With PBE, we obtain for MnRu3Pt2Pd2 [Pmmm] (remark: not the ground state) a magnetic moment of 0.2 μB per atom.

With PBE+U, we obtain for LiNiZrO4 [Pmc21] a magnetic moment of 0.0 μB per atom.

With r²SCAN, we obtain for MnGa4 [Im-3m] (+3.6% biaxial strain in the (001) plane) a magnetic moment of 0.0 μB per atom.

With PBE, we obtain for Mn3Fe3SnGe [P-6m2] a magnetic moment of 1.4 μB per atom.

Calculations on Fe7Pt [Cmmm] with optB88-vdW yield a magnetic moment of 2.2 μB per atom.

With PBE, we obtain for Li2NiAlO4 [C2/m] ((001) biaxial strain, ε_∥ = +1.5%, ε_⊥ = 0) a magnetic moment of 0.1 μB per atom.

With r²SCAN, we obtain for CuCdMnF6 [P-31c] a magnetic moment of 0.4 μB per atom.

Calculations on 2H-AgNiO2 [P63/mmc] with LDA yield a magnetic moment of 0.1 μB per atom.

Calculations on MoFeCo2P2 [P-62m] with WC yield a magnetic moment of 0.4 μB per atom.

With r²SCAN, we obtain for YCoNb2O8 [P2/c] a magnetic moment of 0.0 μB per atom.

With PBE+D3(BJ), we obtain for VReS4 [P-3m1] (+0.5% isotropic strain within the (0001) plane) a magnetic moment of 0.1 μB per atom.

With PBE, we obtain for Hf2CoAl3 [P63/mmc] a magnetic moment of 0.2 μB per atom.

With r²SCAN, we obtain for Cr3BTeO9 [P63] a magnetic moment of 0.6 μB per atom.

With PBE, we obtain for CaCu5-type YNi5 ((0001) biaxial strain, ε_∥ = +3%, ε_⊥ = 0) a magnetic moment of 0.3 μB per atom.

Calculations on Ni2PdSn [Fm-3m] (on the lattice of Ni2CuSn) with PBEsol yield a magnetic moment of 0.0 μB per atom.

With HSEsol, we obtain for Sr2MgReO6 [Fm-3m] a magnetic moment of 0.1 μB per atom.

With rVV10, we obtain for CdNiCl4 [C2/m] (-2.4% [010] uniaxial strain) a magnetic moment of 0.3 μB per atom.

Calculations on Co3NiTe4 [P2/m] (using the Co3PdTe4 cell parameters) with PBE yield a magnetic moment of 0.2 μB per atom.

Calculations on fcc CoH with WC yield a magnetic moment of 0.6 μB per atom.

Calculations on Cu4AlVO8 [P2/m] with LDA yield a magnetic moment of 0.0 μB per atom.

Calculations on Hf2CoNiSi2 [R3m] (uniaxial [0001] strain of +1%, laterally clamped) with revTPSS yield a magnetic moment of 0.1 μB per atom.

With PBE, we obtain for Lu2FeAl3 [R-3m] a magnetic moment of 0.3 μB per atom.

With r²SCAN, we obtain for TiTaFe2 [Fm-3m] (remark: doubtful) a magnetic moment of 0.3 μB per atom.

With r²SCANh, we obtain for MnSe2O6 [P21/c] (+3% [001] uniaxial strain) a magnetic moment of 0.3 μB per atom.

Experiment gives EuCd2Sb2 (trigonal, P-3m1) at ambient pressure a saturation moment per atom of 1.4 μB (single crystal, in a saturating field, 2 K, isothermal magnetisation). Calculations on EuCd2Sb2 [P-3m1] (under 6 GPa pressure) with PBE yield a magnetic moment of 1.4 μB per atom.

With PBE, we obtain for TiPbCSn [Pmm2] a magnetic moment of 0.4 μB per atom.

Calculations on ScMnWO6 [C2/c] with PBE+U yield a magnetic moment of 0.4 μB per atom.

Experiment gives Fe3Se4 (C2/m) a saturation moment per atom of 0.1286 μB (powder, experimental value quoted from Lambert-Andron 1969). Calculations on monoclinic Fe3Se4 [C2/m] (spins ferromagnetic) with r²SCAN yield a magnetic moment of 1.0 μB per atom.

With r²SCAN, we obtain for FeAgSnSb [Pmn21] a magnetic moment of 0.6 μB per atom.

Calculations on TiV2NbO8 [Cmm2] (under +1.12% shear between [001] and [100]) with PBEsol yield a magnetic moment of 0.2 μB per atom.

With LAK, we obtain for Ti4CrC5 [R-3m] a magnetic moment of 0.2 μB per atom.

Calculations on Na6TiV2F18 [P-3m1] with PBE+U yield a magnetic moment of 0.1 μB per atom.